First-principles data

Within DFT-PBE, KCuCrN₂ (space group No. 115) (lattice fixed to that of KCuWN₂) is found to have a near-EF spin polarization of 99.89 % and a maximum local spin moment of 2.175 Bohr magnetons.

LuScF6 (space group P-3m1) was studied in DFT-PBE, where its average volume per atom equals 13.1 Å^3/atom.

Within PBE+D3(BJ), WMoSSe₃ (space group No. 8) ([010]–[100] shear strain: +1.8%) is found to have an average nearest-neighbor distance of 2.467 Å, a smallest first-neighbour distance of selenium of 2.523 Å and a longest Se–neighbour distance in the first coordination sphere of 2.538 Å.

Within DFT (r2SCAN), VTaO₄ (space group No. 36) is found to have a magnetization M of 0.00 μ_B/atom.

A 2D slab of MgP₂SnS₆ (-0.8% in-plane biaxial strain) was studied in DFT (r2SCAN), where its mh* (harmonic average over directions) equals 0.841 m_e, its energy difference ΔE with respect to the unstrained lattice equals 1.177 meV per atom and its average in-plane stress σ2D (+ tensile, − compressive) equals -0.619 N/m.

GeSiO₄ (space group No. 65) (under uniaxial strain of -0.8% in the [100] direction) was studied in rigid-ion Morse (force field), where its energy difference ΔE with respect to the unstrained lattice equals 0.624 meV per atom and its stress along the uniaxial loading direction (positive for tension) equals -2.848 GPa.

W₂MoO₉ (space group No. 164) was studied in SevenNet-l3i5 (machine-learned potential), where its average volume per atom equals 14.4 Å^3/atom.

InGaNSb (space group No. 156) (under biaxial strain of -0.5% in the (0001) plane) was studied in DFT (LDA), where its calculated Eg equals 0.00 eV.

Within DFT-PBEsol, LiBO₂ (space group No. 14) is found to have an E_f of -2.44 eV atom⁻¹. When it is measured, the formation enthalpy is -1032.2 kJ/mol (298.15 K).

Within r2SCAN+rVV10, Ba₂BiTaO₆ (space group No. 123) is found to have an E_f of -2.66 eV atom⁻¹.

Within DFT-PBE, Ti2W2AlC3 (space group P3m1) is found to have an E_f of -0.46 eV atom⁻¹.

ZrCu₂Al (space group No. 225) (lattice fixed to that of ZrCu₂Cd) was studied in DFT (LDA), where its average DOS within approximately ±0.2 eV of the Fermi level equals 0.348 states/eV per atom and its average Fermi velocity equals 6.691 10⁵ m/s.

InVO4 (space group Cmcm) was studied in DFT-PBE, where its average volume per atom equals 14.1 Å^3/atom. In the lab, InVO4 (Cmcm) shows a volume of 13.53 Å³/atom (diffraction).

Mn₂FeTe₃ (space group No. 155) (under biaxial strain of -1.5% in the (0001) plane) was studied in DFT-PBE, where its a equals 7.151 Å, its lattice parameter c equals 16.93 Å, its ρ equals 7.289 g/cm³, its average nearest-neighbor distance equals 2.700 Å, its smallest first-neighbour distance of iron equals 2.632 Å and its longest Fe–neighbour distance in the first coordination sphere equals 3.173 Å.

SrFeOTe (space group No. 63) was studied in CHGNet 0.3.0 (machine-learned potential) (remark: doubtful: it relaxed to a cell whose proportions differ from the given one's by over 8%), where its average volume per atom equals 24.8 Å^3/atom.

Sr₃Ca₃Au₂ZnHg (space group No. 38) (under biaxial strain of +2.4% in the (001) plane, other dimensions fixed) was studied in DFT-PBEsol (remark: doubtful), where its average DOS within approximately ±0.2 eV of the Fermi level equals 0.597 states/eV per atom.

TaZr₂NbSi₄ (space group No. 47) was studied in DFT (LDA), where its calculated Eg equals 0.00 eV.

Ti4W3IrSi8 (space group Pm) (+2% uniaxial strain along [010]) was studied in DFT (r2SCAN), where its average DOS within approximately ±0.4 eV of the Fermi level equals 0.567 states/eV per atom, its energy difference ΔE with respect to the unstrained lattice equals 1.910 meV per atom and its stress along the uniaxial loading direction (positive for tension) equals 2.135 GPa.

Within DFT-PBE, In₂SbAs (space group No. 25) is found to have an E_f of -0.17 eV atom⁻¹.

Ba₂Ta₂O₇ (space group No. 74) (under biaxial strain of +0.75% in the (010) plane) was studied in DFT-PBE, where its calculated Eg equals 2.98 eV.

Within SevenNet-l3i5 (machine-learned potential), PtPdNi2Ge4 (space group Pm) is found to have an E_f of -0.40 eV atom⁻¹.

Within mBJ, rutile MgF2 (space group P42/mnm) is found to have a calculated Eg of 10.88 eV. In experiments on MgF2 (P42/mnm), the band gap is 12.4 eV (reflectance).

Within rev-vdW-DF2, CdZnTe₂ (space group No. 156) (under uniaxial strain of -1% in the [11-20] direction) is found to have a calculated Eg of 0.43 eV.

Within PET-MAD-S 1.6 (machine-learned potential), InNbCGe (space group No. 160) (remark: doubtful: it relaxed to a cell whose proportions differ from the given one's by over 8%) is found to have an average volume per atom of 19.3 Å^3/atom.